[DFT-r2SCAN] Pd2Se3 in Pbcn: average volume per atom = 20 Å³/atom
[DFT-PBEsol] Li2PtO3 in C2/m: average volume per atom = 9 Å³/atom
[MACE-MPA-0 (machine-learned potential)] tetragonal BaSr2CaSb2O in #107: average volume per atom = 31 Å³/atom
[MACE-MPA-0 (machine-learned potential)] tetragonal Ca2CuO2Cl2 in #139: average volume per atom = 17 Å³/atom; vs experimental value: volume 15.99 Å³/atom (diffraction)
[DFT-PBEsol] TaWAu in P4/nmm: average volume per atom = 17 Å³/atom
[SevenNet-0 (machine-learned potential)] trigonal PbGeTeO6 in #149: average volume per atom = 14 Å³/atom
[SevenNet-0 (machine-learned potential)] trigonal LaAlPbGe in #156: average volume per atom = 27 Å³/atom
[PET-OMAD-S (machine-learned potential)] Sr3Pd3GaSn2 in Amm2: average volume per atom = 23 Å³/atom
[DFT-PBEsol] SrAg2SiTe3Se in P1: average volume per atom = 28 Å³/atom
[r2SCAN+D3(BJ)] orthorhombic CaThBr6 in #51: average volume per atom = 29 Å³/atom
[PET-OMat-S (machine-learned potential)] monoclinic FePd8Cu2 in #12: average volume per atom = 14 Å³/atom
[DFT-r2SCAN] monoclinic Pd8CdAu7Bi2 in #8: average volume per atom = 17 Å³/atom
[r2SCAN+rVV10] tetragonal Nb2CrCo in #123 (remark: doubtful: a missing or small moment may come from starting with too little spin, or none): average volume per atom = 14 Å³/atom
[DFT-PBEsol] monoclinic ZrV6MnFe in #8: average volume per atom = 13 Å³/atom
[DFT-PBEsol] tetragonal V8Sn in #139: average volume per atom = 14 Å³/atom
[DFT-r2SCAN] SrAu2Cu in R-3m: average volume per atom = 23 Å³/atom
[MACE-MPA-0 (machine-learned potential)] Cd6Zn6S9Te2Se in P31m: average volume per atom = 25 Å³/atom
[DFT-PBEsol] Co2Pd3Pt5Cu6 in P1: average volume per atom = 13 Å³/atom
[PET-OMat-S (machine-learned potential)] trigonal TiMn2O6 in #162 (remark: not the ground state): average volume per atom = 10 Å³/atom
[PET-OMat-S (machine-learned potential)] triclinic Pt8SeS7 in #1: average volume per atom = 18 Å³/atom
[PET-MAD-S 1.6 (machine-learned potential)] CaMg2Cu2 in I4/mmm: average volume per atom = 20 Å³/atom
[SCAN+rVV10] rhombohedral Cd2Al3InO8 in #166: average volume per atom = 11 Å³/atom
[PET-OMAD-S (machine-learned potential)] orthorhombic Ti4SiN2 in #63: average volume per atom = 12 Å³/atom
[DFT-PBEsol] tetragonal Na3AuO2 in #136: average volume per atom = 18 Å³/atom; vs experimental value: volume 17.97 Å³/atom (diffraction)